DFT results

At the DFT-PBEsol level, ordered Ge₀.₇₅Si₀.₂₅O₂ (No. 148) (biaxial ε_∥ = +2.4%, (0001) plane) (remark: without LO-TO splitting) shows a highest zone-center phonon of 709 cm-1.

At the DFT-PBEsol level, Mo5CrN6 (C2/m) (-1% biaxial strain in the (001) plane) shows a computed band gap of 0.00 eV.

At the MS2 level, cubic perovskite lead(II) titanate (at a pressure of 6 GPa) shows a volume of 11.8 Å³/atom. In the lab, PbTiO3 (P4mm) at ambient pressure shows a volume of 12.62 Å³/atom (298 K, diffraction).

According to DFT-PBEsol, PtPd2NiSi4 (Pm) (+3% biaxial strain in the (001) plane) has a longest distance from Ni to its first shell of neighbours of 2.549 Å and a strain normal to the (001) plane of -2.906 %.

According to PET-OMAD-S+D3(BJ) (machine-learned potential), ordered W₀.₂₅Mo₀.₇₅S₁.₅Te₀.₅ (No. 44) (biaxial ε_∥ = +3%, (010) plane) has an energy relative to the unstrained cell of 24.69 meV/atom and a mean in-plane stress, positive in tension of 6.776 GPa.

According to BLYP, zincblende gallium monoarsenide (No. 216) has a shear modulus (Hill average) of 38.07 GPa, a Young's modulus (Hill average) of 91.72 GPa, an elastic constant C11 of 88.49 GPa, an elastic constant C12 of 33.43 GPa and an elastic constant C44 of 47.29 GPa. In experiments on it, the shear modulus is 46.6 GPa, the Young's modulus is 119 GPa (single crystal), the C11 is 119 GPa (zincblende, 300 K, recommended value), the C12 is 53.2 GPa (zincblende, single crystal, pure) and the C44 is 59.4 GPa (zinc blende, 300 K).

According to rigid-ion Morse (force field), scandium orthoaluminate (No. 155) (remark: without LO-TO splitting) has a highest zone-center phonon of 837 cm-1.

According to DFT-r2SCAN, LiCaPb (P-6m2) has a volume of 25.8 Å³/atom. When LiCaPb (P-6m2) is measured, the volume is 25.73 Å³/atom (293 K, diffraction).

According to DFT-r2SCAN, Li3VO4 (Pnma) (+1.5% uniaxial strain along [001]) has a volume of 10.8 Å³/atom. As measured, unstrained Li3VO4 (Pmn21) has a volume of 10.65 Å³/atom (diffraction).

According to DFT (LDA), ordered Na₀.₅Li₀.₅Ta₀.₅Nb₀.₅O₃ (No. 146) has a computed smallest direct gap of 4.184 eV.

According to PET-OMAD-S (machine-learned potential), In₃As₂Sb (No. 8) has a formation energy of -0.14 eV/atom.

At the GW (G0W0 from PBE) level, rock-salt BaO (Fm-3m) (at 1 GPa) shows a computed band gap of 3.25 eV. Experiment gives BaO (cubic, Fm-3m) at ambient pressure a band gap of 3.8 eV (300 K).

At the DFT-r2SCAN level, HfNb₃ (No. 10) shows a density of states within about 0.2 eV of the Fermi level of 1.291 states/eV per atom.

According to DFT-PBEsol, a free-standing 2D crystal of Pb₃GeSSe₂Te (uniaxial strain of -0.75% parallel to the shortest primitive vector) has a computed smallest direct gap of 1.050 eV.

At the WC level, GeTe (F-43m) (remark: doubtful: it includes the strain energy of another functional's geometry) shows an energy relative to the rocksalt structure of 342.2 meV/atom.

At the GFN1-xTB (tight binding) level, SnSi3 (Pmma) (+4.5% uniaxial strain along [010]) shows an energy relative to the unstrained cell of 12.66 meV/atom and a uniaxial stress, positive in tension of 3.529 GPa.

According to AM05, Co₄Ni₃Cu (No. 47) (at a pressure of 2 GPa) has a density of states within about 0.2 eV of the Fermi level of 1.182 states/eV per atom, a spin polarisation near the Fermi level of -71.79 % and a largest spin moment on one atom of 1.600 μB.

At the DFT-PBE level, ordered Sn₀.₂₅Ge₀.₂₅Si₀.₅O₂ (No. 10) (ε = +3% along [010], all other strain components zero) shows a static dielectric constant of 14.7.

According to DFT-r2SCAN, ordered K₁.₅Na₀.₅SeO₄ (No. 164) (keeping the K₃NaS₂O₈ lattice) has a computed smallest direct gap of 4.884 eV.

At the LAK level, a free-standing 2D crystal of WSSe shows an electron effective mass of 0.32 m_e.

At the DFT-PBEsol level, CdMnSeTe (R3m) (spins alternating (10-10) planes) shows a density of 5.443 g/cm³ and a mean distance to the nearest neighbour of 2.596 Å.

At the PBE+D3(BJ) level, CdI2-type vanadium(IV) telluride shows a magnetic moment of 0.25 μB/atom.

At the PET-MAD-S 1.6 (machine-learned potential) level, antifluorite Rb2Te (Fm-3m) shows a lowest optical phonon at the zone centre (negative if imaginary) of 72.78 cm⁻¹.

According to DFT-PBEsol, ilmenite-type zinc metatitanate (No. 148) (biaxial ε_∥ = +2.4%, (112̄0) plane) has a volume of 10.5 Å³/atom.